How well do first-principles methods describe Tb2Pd2In (P4/mbm)?

### Lattice constant a
| source | value | notes |
|---|---|---|
| DFT (PBEsol) | 7.598 Å | calculated |
| lab | 7.67 Å | neutron diffraction |

### Lattice constant c
| source | value | notes |
|---|---|---|
| DFT (PBEsol) | 3.693 Å | calculated |
| lab | 3.72 Å | neutron diffraction |

### Net moment
| source | value | notes |
|---|---|---|
| HSE06 hybrid DFT | 2.489 μB/atom | calculated |
| WC | 2.374 μB/atom | calculated |
| r2SCAN meta-GGA | 2.438 μB/atom | calculated |
| DFT (PBEsol) | 2.373 μB/atom | calculated |
| lab | 3.82 μB | saturation moment per atom, in a saturating field, 2 K, magnetisation up to 14 T along the easy c axis |